DFT results

- Ca2SnSe4 (Pbam): r2SCAN+D3(BJ)-ATM (remark: doubtful) hole effective mass (harmonic mean over directions) 1.218 m_e
- SrInAlGe2 (P3m1): rev-vdW-DF2 density of electronic states g(E) within roughly 0.2 eV on either side of the Fermi level 0.133 states/eV per atom
- In3Sb2 (P-3m1): HSE06 calculated band-gap energy 0.00 eV
- PdSn2 (Fm-3m): PET-OMAD-S (machine-learned potential) polycrystalline longitudinal sound velocity 3.536 km s⁻¹, transverse elastic wave velocity in the polycrystal 1.304 km s⁻¹, θD from the mean sound velocity 156.5 K [experiment: PdSn2 (tetragonal, I41/acd): Debye temperature = 172.2 K (calorimetric, low-temperature heat capacity)]